Computed values

Within r2SCAN, monoclinic Ba2Mg3F10 [C2/m] is found to have a volume per atom of 13.2 Å3/atom.
NbPtSi [Pnma] was studied in r2SCAN, where its compression modulus equals 231 GPa.
Within r2SCAN, rhombohedral Y4N3 [R-3m] is found to have a volume per atom of 17.4 Å3/atom.
a trigonal In2BiSe(10-12) slab [P-3m1] was studied in r2SCAN+rVV10, where its work function φ equals 4.71 eV.
monoclinic CsLaP2S6 [P2_1/c] was studied in an estimate of Ce³⁺'s light (PBEsol ΔSCF and a learned potential's force constants), where its estimated Stokes shift of the Ce³⁺ emission equals 0.36 eV and its estimated spectral width of each of the two luminescence bands of trivalent cerium at 300 K equals 233 meV.
orthorhombic Gd3AlO6 [Cmc2_1] was studied in HSE06, where its computed bandgap equals 5.82 eV.
Within r2SCAN+rVV10, rhombohedral YAg3Te3 [R-3] is found to have an electron effective mass in the lightest direction of 0.19 m₀, an electron effective mass in the heaviest direction of 0.70 m₀, a splitting between the lowest and next conduction bands at the conduction band minimum of 0.64 eV, a closest approach in energy of the next band to the lowest conduction band in the vicinity of the CBM of 0.42 eV, an abs(E_c↑ − E_c↓) of 0.00 eV and a lowest hole effective mass in any crystal direction of 0.36 m₀.
Within HSE06, monoclinic Al10Si2O19 [Pm] is found to have a computed minimum direct band gap of 5.80 eV.
Within r2SCAN+D4, monoclinic LiNO2·H2O [P2_1/c] is found to have a compression modulus of 24 GPa.
CaMgGeO4 [Pnma] was studied in HSE06, where its computed minimum direct band gap equals 5.53 eV and its bandgap calculated with spin–orbit coupling (SOC) equals 5.53 eV.
Within HSE06, triclinic TiTaSbO6 [P-1] is found to have an E_form of -2.57 eV/atom.
Within HSE06, tetragonal Sr3MgSe4 [P4/mmm] is found to have a computed bandgap of 2.78 eV.
Within r2SCAN+rVV10, rhombohedral MnSi2Te4 [R-3m] is found to have a largest atom-resolved magnetic moment of 4.09 Bohr magnetons, a net magnetization of 0.00 T, a magnitude of the spin polarisation P at the Fermi energy of 0.00 % and a min(E_non-FM) − E_FM of -49 meV per magnetic atom.
Within a hydrogen-like model (on r2SCAN+rVV10's band mass), Zr on Bi's site in Bi2Se3 [R-3m] (remark: a hydrogen-like estimate) is found to have a donor level below the CBM (HSE06) of 0.00 eV and a deepest defect energy level above the VBM or below the CBM, whichever is closer (DFT-HSE06) of 0.00 eV.
Within r2SCAN+D4, PrIrCl [P-3m1] is found to have a shear elastic modulus of 16 GPa and a Young's modulus (Y) of 44 GPa.
tetragonal BaGeN [P4/nmm] was studied in HSE06, where its computed bandgap equals 0.00 eV.
a monoclinic Ti4Ge3Si(014) slab [P2_1/m] was studied in r2SCAN (remark: on (014), next to Si and Ti), where its ΔE‡_diss from N2(g) (r²SCAN) equals 0.59 eV.
Within r2SCAN, trigonal CsSc3Te4 [P-3m1] is found to have a calculated density of 5.20 g/cm³, a decomposition energy ΔE_d (compound minus competing phases) of 4 meV atom⁻¹, an atomisation energy per atom of 4.13 eV/atom and a density of states at the Fermi energy of 0.35 per eV per atom.
Within r2SCAN, a monoclinic Tb2Pt9Ge3(100) slab [C2/c] is found to have a work function φ of 4.80 eV.
Within r2SCAN, the (107) surface of Ca7Sb3O2 [I4/mmm] is found to have a surface formation energy of 0.65 J m-2.
YBO3 [Pnma] was studied in r2SCAN, where its shear elastic modulus equals 55 GPa and its Young's modulus (Y) equals 145 GPa.
Within r2SCAN, cubic MoRu4Al3 [Im-3m] is found to have a magnetic moment per atom of 0.00 μB/atom.
Within HSE06, cubic GdRhTe [F-43m] is found to have a computed minimum direct band gap of 0.98 eV.
Within r2SCAN+U+rVV10, a monoclinic Na2Mn(SO4)2(111) slab [C2/c] is found to have a surface formation energy of 0.51 J m-2.